Simulation summary

compound; space group; case; method; computed band gap [eV]; measured
HgMg₂SSe₂; I4̄m2; -; r2SCAN; 1.56; -
Pb4SeS3; Pm-3m; -; HSE06@PBE; 0.62; -
WPt2; Immm; -; LDA (VWN); 0.00; -
bcc elemental potassium; -; -1.6% (110) biaxial strain; PBE; 0.00; unstrained K (Im-3m): band gap = 0 eV (a metal, no gap)
half-Heusler TiCoSb; F-43m; +2.4% biaxial strain in the (001) plane; GW (G0W0 from PBE); 1.33; -
cuprite red copper oxide; -; under an applied pressure of 10 GPa; LDA; 0.76; Cu2O (Pn-3m) at ambient pressure: band gap = 2.2 eV (direct)
InN₂Sc; P4̄m2; -; PBE0; 3.00; -
zinc-blende CdS; F-43m; at 2 GPa; HSE06; 1.95; CdS (sphalerite, F-43m) at ambient pressure: band gap = 2.42 eV (298 K)
β-carborundum; -; +2% axial strain in the [001] direction; PBEsol; 1.12; unstrained SiC (3C, F-43m): band gap = 2.2 eV (bulk)
rock-salt KBr; Fm-3m; -; HSE06@PBE; 5.62; band gap = 7.4 eV (rock salt, mostly low-temperature values)
TiW₃; Cmmm; -; LDA; 0.00; -
diberyllium carbide; Fm3̄m; +1.6% (001) biaxial strain; HSE06@PBE; 1.64; -